r2SCAN meta-GGA gives TaSiC2 (space group P3m1) a DOS within ~0.2 eV of E_F of 0.460 states/eV per atom and a mean carrier speed at the Fermi energy of 3.325 10⁵ m/s.
RPBE+SOC gives WTi₃Si₃Ge (space group Pm, no. 6) (-1.2% biaxial strain in the (001) plane) a DOS within ~0.2 eV of E_F of 0.485 states/eV per atom.
r2SCAN meta-GGA predicts that IrCo₂Al (space group P4/mmm, no. 123) has a DOS within ~0.2 eV of E_F of 0.593 states/eV per atom, a mean carrier speed at the Fermi energy of 4.200 10⁵ m/s, a spin polarisation near the Fermi level of -30.16 % and a largest local spin magnetic moment μ_spin of 1.468 μB.
DFT (PBE) gives HfNb₃N₄ (space group Imm2, no. 44) (+1% biaxial strain in the (100) plane) a DOS within ~0.2 eV of E_F of 0.353 states/eV per atom, an elastic strain energy of 4.282 meV/atom and a ⟨σ_∥⟩ (tension positive) of 6.063 GPa.
When Co (P63/mmc) is measured, the ordered moment is 1.72 μB (for Co, 0 K, neutron diffraction). DFT-LDA predicts that Co (space group I4/mmm, no. 139) has a DOS within ~0.2 eV of E_F of 1.406 states/eV per atom, a mean carrier speed at the Fermi energy of 3.162 10⁵ m/s, a spin polarisation near the Fermi level of -76.66 % and a largest local spin magnetic moment μ_spin of 1.633 μB.
DFT (PBE) gives HfTaCN (space group P3m1, no. 156) a DOS within ~0.2 eV of E_F of 0.683 states/eV per atom and a mean carrier speed at the Fermi energy of 3.153 10⁵ m/s.
rSCAN predicts that Sc₆BiSb (space group P-6m2, no. 187) has a DOS within ~0.2 eV of E_F of 1.269 states/eV per atom.
DFT (PBEsol) gives CuAu-type LiBi (+1.6% uniaxial strain along [100]) a DOS within ~0.2 eV of E_F of 0.321 states/eV per atom and a mean carrier speed at the Fermi energy of 13.34 10⁵ m/s.
Experiment gives Mo (Im-3m) a shear modulus of 117 GPa (297 K), a Young's modulus of 343 GPa (single crystal or bulk), a C11 of 450 GPa (bcc) and a C12 of 176 GPa (bcc). PW91 gives Mo a DOS within ~0.2 eV of E_F of 0.638 states/eV per atom, a mean carrier speed at the Fermi energy of 7.826 10⁵ m/s, a Hill shear modulus of 115.7 GPa, a Young's modulus (Voigt–Reuss–Hill average) of 302.3 GPa, an elastic stiffness coefficient c11 of 459.1 GPa and an elastic stiffness coefficient c12 of 160.1 GPa.
r2SCAN meta-GGA gives a two-dimensional structure of ordered ZrS₀.₅SeTe₀.₅ (remark: doubtful) a DOS within ~0.2 eV of E_F of 0.081 states/eV per atom.
DFT (PBEsol) gives Nb₄CN₃ (space group R-3m, no. 166) (+1.5% shear strain between [0001] and [1-100]) a DOS within ~0.2 eV of E_F of 0.418 states/eV per atom, an elastic strain energy of 1.557 meV/atom and a shear stress of 3.077 GPa.
optB86b-vdW gives HfTiC (space group R3m, no. 160) (+1.5% biaxial strain in the (10-10) plane, other dimensions held) a DOS within ~0.2 eV of E_F of 0.620 states/eV per atom and a mean carrier speed at the Fermi energy of 3.091 10⁵ m/s.
As measured, Ni3Fe (Pm-3m) has an ordered moment of 2.97 μB (for Fe, neutron diffraction). DFT-LDA gives L12 Ni₃Fe a DOS within ~0.2 eV of E_F of 0.788 states/eV per atom, a mean carrier speed at the Fermi energy of 3.059 10⁵ m/s, a spin polarisation near the Fermi level of -59.76 % and a largest local spin magnetic moment μ_spin of 2.783 μB.
revPBE predicts that NbN (space group Fm-3m) has a DOS within ~0.2 eV of E_F of 0.512 states/eV per atom, a mean carrier speed at the Fermi energy of 8.040 10⁵ m/s and an energy relative to wurtzite of -186.7 meV/atom.
DFT (PBEsol) gives Cr₃Mn₃Zn₂C₂ (space group P4mm, no. 99) a DOS within ~0.2 eV of E_F of 1.104 states/eV per atom, a spin polarisation near the Fermi level of -14.73 % and a largest local spin magnetic moment μ_spin of 1.469 μB.
DFT (PBE) gives ordered LuSe₀.₇₅S₀.₂₅ (space group Pm-3m, no. 221) (remark: doubtful) a DOS within ~0.2 eV of E_F of 0.426 states/eV per atom.
DFT (PBEsol) predicts that CoRhAs (space group P-62m, no. 189) (at 6 GPa) has a DOS within ~0.2 eV of E_F of 1.173 states/eV per atom, a spin polarisation near the Fermi level of -85.25 % and a largest local spin magnetic moment μ_spin of 1.066 μB.
PW91 gives TiNbSi₂ (space group Pmm2, no. 25) a DOS within ~0.2 eV of E_F of 0.583 states/eV per atom and a mean carrier speed at the Fermi energy of 4.591 10⁵ m/s.
DFT-LDA predicts that Fe3RhN (space group Pm-3m) (remark: doubtful) has a DOS within ~0.2 eV of E_F of 1.439 states/eV per atom.
revPBE predicts that Co2NI (space group P-4m2) has a DOS within ~0.2 eV of E_F of 1.070 states/eV per atom and a mean carrier speed at the Fermi energy of 1.983 10⁵ m/s.
In the lab, Ba2FeWO6 (I4/m) shows an ordered moment of 3.49 μB (for Fe, 10 K, neutron powder diffraction). DFT (PBE) gives Ba₂FeWO₆ double perovskite (space group Fm-3m, no. 225) a DOS within ~0.2 eV of E_F of 0.227 states/eV per atom, a spin polarisation near the Fermi level of -100 % and a largest local spin magnetic moment μ_spin of 3.506 μB.
SCAN gives ordered Hf₀.₅Ti₀.₅B (space group P2₁/m, no. 11) a DOS within ~0.2 eV of E_F of 0.469 states/eV per atom.
DFT (PBEsol) predicts that TaN (space group P63/mmc) (-3% biaxial strain in the (0001) plane) has a DOS within ~0.2 eV of E_F of 0.195 states/eV per atom, a mean carrier speed at the Fermi energy of 5.770 10⁵ m/s, an elastic strain energy of 51.12 meV/atom and a ⟨σ_∥⟩ (tension positive) of -27.14 GPa.
optB88-vdW gives Y₄AgHg₂In (space group R-3m, no. 166) (+3.38% shear strain between [0001] and [11-20]) a DOS within ~0.2 eV of E_F of 1.075 states/eV per atom.